When Ca2ZnSnN (space group P4/mmm, no. 123) (at the lattice parameters of Ca2MgSnN) is calculated with r2SCAN, the average DOS within approximately ±0.2 eV of the Fermi level is 0.509 states/eV per atom, the direction-averaged Drude plasma frequency is 3.801 eV, the basal-plane Drude plasma energy ħω_p is 2.769 eV, the intraband plasma frequency ωp (E ∥ c) is 5.294 eV, the (ρλ)_avg over directions is 18.09 10⁻¹⁶ Ω m² and the ab-plane ρ × λ is 25.85 10⁻¹⁶ Ω m².
When ZnScS2 (space group R-3m) is calculated with PET-OMAD-S (machine-learned potential) (remark: without LO-TO splitting), the highest Γ-point phonon frequency is 316 cm-1.
We ran HSE06 on Rb2PdF5 (space group P4/mmm, no. 123) (under an applied pressure of 5 GPa) and found that its lowest optical-branch frequency at the BZ center (negative for an imaginary mode) is 69.64 cm-1.
We ran LDA on Sr2TiAlO6 (space group Fm-3m, no. 225) and found that its V/N is 11.0 Å³ per atom.
We ran AM05 on Ba2MgSeO6 (space group Fm-3m) (remark: doubtful) and found that its hole conductivity effective mass (directional harmonic mean) is 1.333 m0.
When Ni6SnPb (space group Cmmm, no. 65) is calculated with PBEsol, the V/N is 12.8 Å³ per atom.
We ran r2SCAN on ordered Sn0.5Ge0.5 (space group P6_3mc, no. 186) (uniaxially strained by -0.5% along [0001]) and found that its average strain perpendicular to the loading direction is 0.076 %.
We ran r2SCAN-L on MgAs2O6 (space group P-31m) and found that its V/N is 10.1 Å³ per atom.
When ordered ScSi0.5Ge0.5Se3 (space group R3, no. 146) (-4.5% biaxial strain parallel to (0001)) is calculated with LDA, the E(ε) − E(0) is 37.85 meV per atom and the average in-plane stress (tensile positive) is -6.166 GPa.
We ran TM on ScPtCd (space group I4mm) and found that its ΔEf is -0.73 eV atom⁻¹.
When ScCuS2 (space group R-3m, no. 166) is calculated with HSE06 (remark: without LO-TO splitting), the highest Γ-point phonon frequency is 428 cm-1.
When Ruddlesden-Popper Ba2ZrO4 (space group I4/mmm) (+4.5% shear strain between [110] and [001]) is calculated with PBEsol (remark: without LO-TO splitting), the highest Γ-point phonon frequency is 532 cm-1.
When PdZn (space group C2/m) is calculated with PET-MAD-S 1.6 (machine-learned potential), the lowest optical-branch frequency at the BZ center (negative for an imaginary mode) is 68.20 cm-1.
We ran PET-MAD-S 1.6+D3(BJ) (machine-learned potential) on K3GeSe3 (space group C2/m) (-3.6% biaxial strain in the (010) plane, other dimensions held) and found that its E(ε) − E(0) is 15.47 meV per atom and its average in-plane stress (tensile positive) is -2.448 GPa.
When Sc4BiTe4 (space group C2/m) is calculated with r2SCAN, the lowest optical-branch frequency at the BZ center (negative for an imaginary mode) is 61.08 cm-1.
When In3AsSb2 (space group I-4m2, no. 119) is calculated with HSE06, the V/N is 32.8 Å³ per atom.
We ran TPSS on silver aluminum telluride (space group P4_2/m, no. 84) and found that its V/N is 38.1 Å³ per atom. Measurements on AgAlTe2 (I-42d) find a volume of 29.31 Å³/atom (diffraction).
When ordered K0.5Rb1.5BrClF2 (space group Amm2, no. 38) is calculated with LDA, the hole conductivity effective mass (directional harmonic mean) is 2.554 m0.
We ran SOGGA11 on Tl3TaTe4 (space group I-43m, no. 217) and found that its V/N is 53.8 Å³ per atom.
We ran PET-OMat-S (machine-learned potential) on Ge3Si11 (space group R3m, no. 160) (+2.4% [1-100] uniaxial strain, lateral dimensions fixed) (remark: without LO-TO splitting) and found that its highest Γ-point phonon frequency is 483 cm-1.
We ran PBEsol on SnBi3 (space group Pmm2, no. 25) and found that its lowest optical-branch frequency at the BZ center (negative for an imaginary mode) is 14.13 cm-1.
When ZrTiZn (space group P4/mmm) is calculated with optB86b-vdW, the V/N is 18.0 Å³ per atom.
We ran rVV10 on Sc3InO4Cl2Br2 (space group Fmm2) and found that its bulk modulus K is 39 GPa.
When PbTi2O5 (space group Pmmn, no. 59) (under an applied pressure of 1.5 GPa) is calculated with r2SCAN, the lattice constant a is 3.776 Å, the b lattice parameter is 11.60 Å, the ρ is 6.132 g/cm³, the average nearest-neighbor distance is 1.905 Å, the shortest Ti nearest-neighbour distance is 1.702 Å and the distance from titanium to the furthest atom in its first coordination sphere is 2.017 Å.
We ran LDA on InBiS2 (space group C2/m) (remark: doubtful: it includes the strain energy of another functional's geometry) and found that its ΔEf is -0.50 eV atom⁻¹.
When Ti3RuCu4 (space group P4/mmm, no. 123) is calculated with OFR2 (remark: doubtful: it includes the strain energy of another functional's geometry), the ΔEf is -0.28 eV atom⁻¹.
When ordered Sc0.2Al0.8N (space group I-4m2, no. 119) (uniaxially strained by -2.25% along [100]) is calculated with r2SCANh, the computed band gap Eg is 3.69 eV. When Sc0.2Al0.8N (alloy, P63mc) is measured, the band gap is 5.0 eV (film, absorption edge from spectroscopic ellipsometry).
We ran HSE06 on SrRuRhP2 (space group I-4m2, no. 119) and found that its lowest optical-branch frequency at the BZ center (negative for an imaginary mode) is 90.45 cm-1.
When HfPtAu2 (space group P4/mmm) is calculated with SevenNet-0 (machine-learned potential) (remark: without LO-TO splitting), the highest Γ-point phonon frequency is 127 cm-1.
When LaAu2Si2 (space group I4/mmm, no. 139) is calculated with r2SCAN, the lattice constant a is 4.371 Å, the length of lattice vector c is 10.25 Å, the ρ is 9.989 g/cm³ and the average nearest-neighbor distance is 2.641 Å. In experiments on it, a = 4.337, c = 10.18 Å (diffraction).
We ran rVV10 on WCr2O8 (space group P-3m1) (on the lattice of WMo2O8) and found that its computed band gap Eg is 0.00 eV.
We ran rVV10 on RhPt (space group Pm-3m, no. 221) (remark: without LO-TO splitting) and found that its highest Γ-point phonon frequency is 158 cm-1.